Computed values

Calculations on Si (Ia-3) with GFN1-xTB (tight binding) yield a shear modulus (Hill average) of 41.61 GPa, a Young's modulus (Hill average) of 104.7 GPa, an energy relative to the lonsdaleite structure of 146.4 meV/atom, a Poisson's ratio (Hill average) of 0.258, a Vickers hardness (empirical estimate) of 6.283 GPa and a longitudinal speed of sound in a polycrystal of 7.421 km/s. Experimentally, Si (Fd-3m) has a shear modulus of 64.1 GPa, a Young's modulus of 169 GPa (along cantilever length) and a longitudinal speed of sound of 8490 m/s, or 8.49 km/s (typical value). Experimentally, Si (cubic, Fd-3m) has a Poisson's ratio of 0.28 and a Knoop hardness of 1150 kgf/mm² (298 K).

With PBE0@PBE, we obtain for Zr<sub>3</sub>SiO<sub>8</sub> (P2/m, monoclinic) a calculated smallest direct gap of 5.372 eV.

With PBE+D3(BJ), we obtain for Cu2BiSbTe4 (P21/m) a density of 7.039 g/cm³, a mean distance to the nearest neighbour of 2.632 Å, a lattice constant a of 6.839 Å, a lattice constant b of 4.312 Å, a lattice constant c of 15.49 Å and a β of the conventional cell of 90.28 °.

With LDA, we obtain for Sc<sub>2</sub>Se<sub>2</sub>Te (R-3m, rhombohedral) an energy of formation of -1.57 eV/atom.

With GW (G0W0 from PBE), we obtain for H<sub>2</sub>CdO<sub>2</sub> (P-3m1, trigonal) (-1% biaxial strain in the (0001) plane) a calculated band gap of 3.56 eV. In experiments on H2CdO2 (P-3m1), the band gap is 4.45 eV (nanostructure, 40 nm, optical absorption).

With PBE, we obtain for Hf<sub>2</sub>TiSiO<sub>8</sub> (Cmm2, orthorhombic) (+2% biaxial strain in the (100) plane, other dimensions held) a mean distance to the nearest neighbour of 1.930 Å, a shortest distance from Si to its first shell of neighbours of 1.813 Å and a longest distance from Si to its first shell of neighbours of 1.988 Å.

Calculations on NaHgP (P6<sub>3</sub>mc, hexagonal) with PET-MAD-S 1.6 (machine-learned potential) yield an elastic constant C44 of 3.95 GPa and a Poisson's ratio (Hill average) of 0.297.

With PBE, we obtain for InGaN2 (Pna21) an energy relative to the P-6m2 structure of -294.7 meV/atom.

With PBE, we obtain for Ti<sub>2</sub>CO (P-6m2, hexagonal) a density of 4.906 g/cm³, a mean distance to the nearest neighbour of 2.171 Å, a lattice constant a of 3.020 Å, a lattice constant c of 5.302 Å and a mean distance from the Ti site to its 6 nearest neighbours of 2.191 Å.

With PET-MAD-S 1.6 (machine-learned potential), we obtain for B20 cobalt monosilicide (+1% biaxial strain in the (111) plane) a volume of 10.6 Å³/atom.

With MACE-MPA-0 (machine-learned potential), we obtain for Lu<sub>2</sub>ScTiO<sub>6</sub> (I4/m, tetragonal) a lowest optical phonon at the zone centre (negative if imaginary) of -233.3 cm⁻¹.

With PBEsol, we obtain for PtNiGeSi (Pmn2<sub>1</sub>, orthorhombic) a volume of 14.1 Å³/atom.